DFT results

Experimentally, Al2MgO4 (Fd-3m) has a volume of 9.45 Å³/atom (diffraction). Calculations on normal spinel Al2MgO4 with rigid-ion Morse (force field) yield a volume per atom of 9 Å³/atom.

Calculations on N4TiZr3 in I4/mmm, no. 139 with PET-OMAD-S (machine-learned potential) yield a volume per atom of 11 Å³/atom.

With PET-OMat-S (machine-learned potential), we obtain for Sr2AlTaO6 in P4/mmm (+0.75% biaxial strain in the (110) plane) a volume per atom of 12 Å³/atom.

Calculations on GaO4SrY in I4mm, no. 107 (pressurized to 4 GPa) with PET-MAD-S 1.6 (machine-learned potential) yield a volume per atom of 12 Å³/atom.

With GGA-PBE, we obtain for Hf2Ti3SiCN3 in Imm2 a volume per atom of 13 Å³/atom.

With GGA-PBEsol, we obtain for HfO6SnSr2 in P4/mmm, no. 123 (pressurized to 6 GPa) a volume per atom of 13 Å³/atom.

Calculations on Ba2LaO6V in C2/m, no. 12 with GGA-PBEsol yield a volume per atom of 15 Å³/atom.

Calculations on GaInN2 in P3m1, no. 156 (+1.5% biaxial strain parallel to (10-10)) with GGA-PBEsol yield a volume per atom of 14 Å³/atom.